DFT results

Experiment gives Y (P63/mmc) a bulk modulus of 41 GPa (298 K). At the revTPSS level, hexagonal close-packed Y shows an incompressibility of 42 GPa.
At the RPBE level, KNb3O8 [No. 63] (remark: the highest polar mode's) shows a TO phonon frequency at Γ of 947 1/cm.
When ZnCO3 (R-3c) is measured, a = 4.653, c = 15.026 Å (smithsonite). According to rev-vdW-DF2, smithsonite (ZnCO3) [No. 167] has a lattice parameter a of 4.686 Å and a lattice parameter c of 14.987 Å.
Experiment gives ThO2 (Fm-3m) a volume of 14.63 Å³/atom (diffraction). At the r2SCAN0 level, ThO2 [Fm-3m] shows a mean atomic volume of 14 Å^3/atom.
In the lab, ZnS (phase not stated) shows a formation enthalpy of -202.9 kJ/mol, or -1.051 eV/atom (298 K). At the r2SCANh level, wurtzite ZnS [No. 186] shows a ΔE_f of -1.0 eV atom⁻¹.
As measured, Fe3Al2Si3O12 (Ia-3d) has a volume of 9.57 Å³/atom (293 K, diffraction). At the PBE0 level, almandine (Fe3Al2Si3O12) shows a mean atomic volume of 10 Å^3/atom.
In experiments on Tl2TeI6 (P21/c), the volume is 40.12 Å³/atom (diffraction). According to HSEsol, Tl2TeI6 [No. 14] has a mean atomic volume of 40 Å^3/atom.
When WCl6 (R-3) is measured, the formation enthalpy is -602.5 kJ/mol (298 K). At the PBE+D3 level, α-WCl6 shows a ΔE_f of -1.0 eV atom⁻¹.
When Ba2YInTe5 (Cmc21) is measured, the band gap is 1.36 eV (powder, diffuse reflectance). According to G0W0@r2SCAN, Ba2YInTe5 [Cmc21] (on the r2SCAN+rVV10 structure) has a calculated energy band gap of 1.8 eV.
Experimentally, HgTe (F-43m) has a shear modulus of 14.7 GPa, a Young's modulus of 39.4 GPa (290 K, Hill average from single-crystal stiffnesses), a Poisson's ratio of 0.344 (isotropic average of measured elastic constants), a C11 of 53.86 GPa (single crystal, 290 K, ultrasonic) and a C12 of 36.76 GPa (single crystal, 290 K, ultrasonic). According to r2SCAN+D4, coloradoite (HgTe) has an aggregate shear modulus of 13.7 GPa, a Young's modulus of a randomly oriented polycrystal of 36.9 GPa, an effective isotropic Poisson ratio of 0.353, a C11 of 51.9 GPa, a C12 of 36.9 GPa and a C13 of 36.9 GPa.
Experiment gives BN (F-43m) a refractive index of 2.117 (zincblende, visible range). Experiment gives BN (hexagonal layered (hBN), P63/mmc) a size of the birefringence of 0.9 (single crystal, at 250 nm, optically negative, imaging spectroscopic ellipsometry). According to BLYP, c-BN (remark: of the electrons alone, at long wavelengths) has a real part of the refractive index of 2.13 and a Δn of 0.000.
As measured, MnWO4 (P2/c) has a highest zone-centre phonon of 885 cm⁻¹ (wolframite, 298 K, highest Raman-active mode, Ag; infrared modes not listed, Raman spectroscopy). According to optB86b-vdW, MnWO4 [No. 13] (remark: without LO-TO splitting) has a highest optical phonon frequency at Γ of 786 1/cm.
Experimentally, ErVO4 (I41/amd) has a = 7.096, c = 6.273 Å (powder). According to DFT (PBEsol), zircon-type ErVO4 has a lattice parameter a of 7.049 Å and a lattice parameter c of 6.194 Å.
At the HISS level, orthorhombic Ag2CrO4 (based on the r2SCAN crystal structure) shows a calculated smallest direct band-gap energy E_g,dir of 2.99 eV.
Experimentally, CaZn2N2 (P-3m1) has a = 3.464, c = 6.01 Å (powder X-ray diffraction). According to r2SCAN+D4, CaZn2N2 [No. 164] has a lattice parameter a of 3.429 Å and a lattice parameter c of 5.955 Å.
In the lab, CaTiO3 (orthorhombic perovskite, Pnma) shows a smallest direct gap of 3.5 eV (Gamma-Gamma, approximate). According to MS2, cubic CaTiO3 [Pm-3m] has a calculated smallest direct band-gap energy E_g,dir of 2.76 eV.
According to LAK, A15 Mo3Al [Pm-3n] has a ΔE_f of -0.3 eV atom⁻¹.
According to B3LYP, Cu3PS4 [No. 31] has a calculated energy band gap of 2.6 eV.
At the vdW-DF-cx level, MnSiO3 clinopyroxene shows a m_spin(Mn) of 4.07 μ_B.
As measured, Ru (P63/mmc) has a volume of 13.57 Å³/atom (diffraction). According to OFR2, hcp Ru [No. 194] has a mean atomic volume of 13 Å^3/atom.
At the r2SCAN+D3 level, Sr(OH)2 [Pnma] shows a mean atomic volume of 11 Å^3/atom.
At the vdW-DF2 level, CsTmZnTe3 [Cmcm] shows a ΔE_f of -1.1 eV atom⁻¹.
At the AM05 level, EuIrGe3 [No. 107] shows a mean atomic volume of 19 Å^3/atom.
Experimentally, Ca2CuO3 (Immm) has a = 3.259, b = 3.779, c = 12.239 Å (diffraction, on the paper's own axes). At the rev-vdW-DF2 level, Ca2CuO3 [No. 71] shows a lattice parameter a of 3.243 Å, a length of lattice vector b of 3.802 Å and a lattice parameter c of 12.110 Å.